1. TiAg (space group P-3m1): GGA-PBEsol e-ph resistivity at 300 K (I ∥ ab) 81.87 μΩ-cm, ρc (phonon-limited, 300 K) 83.34 μΩ-cm, electron-phonon interaction constant lambda 0.777, mean free path of electrons at 300 K 2.241 nm
2. AlBAs2 (space group P-4m2): GGA-PBEsol arithmetic mean of the Voigt and Reuss shear moduli 61.54 GPa, polycrystalline Young's modulus (Hill) 152.1 GPa, elastic modulus C11 185.6 GPa, elastic modulus C12 27.69 GPa, elastic modulus C13 62.77 GPa
3. halite (NaCl): GGA-PBE directional harmonic mean hole mass ⟨1/mh*⟩⁻¹ 1.367 m0, arithmetic mean of the Voigt and Reuss shear moduli 14.19 GPa, polycrystalline Young's modulus (Hill) 35.47 GPa, elastic modulus C11 47.22 GPa, elastic modulus C12 11.82 GPa, elastic modulus C44 12.23 GPa [lab value: shear modulus = 14.9 GPa (halite, isotropic polycrystalline average), Young's modulus = 39.96 GPa, C11 = 48.5 GPa (rocksalt), C12 = 13.11 GPa (single crystal, 300 K), C44 = 12.6 GPa (rock-salt, single crystal, 293 K)]
4. Li2CN2 (space group I4/mmm): DFT-LDA volume per atom 11 Å^3/atom [lab value: volume = 11.78 Å³/atom (diffraction)]
5. HfMoC (space group P3m1): r²SCAN volume per atom 14 Å^3/atom
6. TiNbN2 (space group P-3m1): GGA-PBE density of states N(E) averaged over approximately EF ± 0.2 eV 0.375 states/eV per atom
7. LiF (space group Fm-3m): r²SCAN+D3(BJ) volume per atom 8 Å^3/atom [lab value: volume = 8.17 Å³/atom (diffraction)]
8. Sr2PdS3 (space group Immm): GGA-PBEsol ΔHf -1.5 eV atom⁻¹
9. Ba (space group Im-3m), uniaxial strain ∥ [111]: -2.4%: GGA-PBEsol resistivity ρ at 300 K 30 μΩ-cm [lab value: unstrained Ba (bcc, Im-3m): resistivity = 36 μΩ cm (273 K)]
10. ordered Ga0.5Al0.5P (space group R3m): PBE+D3(BJ) directional harmonic mean hole mass ⟨1/mh*⟩⁻¹ 0.261 m0
11. BN (space group Fmm2), under biaxial strain of +0.5% in the (010) plane: LDA (VWN) calculated energy band gap 3.2 eV [lab value: unstrained BN (hexagonal, P63/mmc): band gap = 6.4 eV (approximate)]
12. TiIr3 (space group I4/mmm): r²SCAN directionally averaged resistivity–mean free path product 9.225 10⁻¹⁶ Ω m², resistivity–mean free path product in the basal plane 9.475 10⁻¹⁶ Ω m², ρλ along the c-axis 8.761 10⁻¹⁶ Ω m², Poisson's ratio νH in the Hill approximation 0.253, longitudinal sound speed in the polycrystalline material 5.577 km/s, polycrystalline transverse sound velocity 3.207 km/s
13. gamma-VH2 (space group Fm-3m), -1.5% biaxial strain in the (001) plane: WC density of states N(E) averaged over approximately EF ± 0.2 eV 0.448 states/eV per atom, mean carrier speed at the Fermi energy 3.576 10⁵ m/s, direction-averaged Drude plasma frequency 5.218 eV, basal-plane Drude plasma energy ħω_p 5.117 eV, intraband plasma energy for polarisation parallel to the c axis 5.414 eV, directionally averaged resistivity–mean free path product 7.000 10⁻¹⁶ Ω m²
14. ZrW2 (space group Fd-3m): GGA-PBEsol theoretical density 14.01 g/cm3, average nearest-neighbor distance ⟨dNN⟩ 2.834 Å, cell parameter a 7.579 Å, ⟨d⟩ from the W site to its 6 NNs 2.679 Å [lab value: density = 14.31 g/cm³ (Cu2Mg type), a = 7.61 Å (diffraction)]
15. O3-NaRhO2 (space group R-3m), under biaxial strain of -1.5% in the (0001) plane: GGA-PBEsol cell parameter a 3.075 Å, cell length c 15.45 Å, theoretical density 6.218 g/cm3, average nearest-neighbor distance ⟨dNN⟩ 2.127 Å, minimum first-shell distance around O 2.051 Å, longest O bond length in the first coordination shell 2.051 Å [lab value: unstrained NaRhO2 (R-3m): a = 3.097, c = 15.527 Å (diffraction)]
16. B1 BaSe, uniaxial strain ∥ [111]: -3%: GGA-PBEsol lowest zone-center optical phonon frequency (negative if imaginary) 107.2 cm^-1, orientation-averaged phonon thermal conductivity at 300 K 8.581 W/m·K, lattice contribution to the thermal conductivity normal to the c axis at 300 K 8.553 W/m·K, lattice thermal conductivity in the c direction at 300 K 8.638 W/m·K, κl,avg (300 K, no isotope scattering) 8.798 W/m·K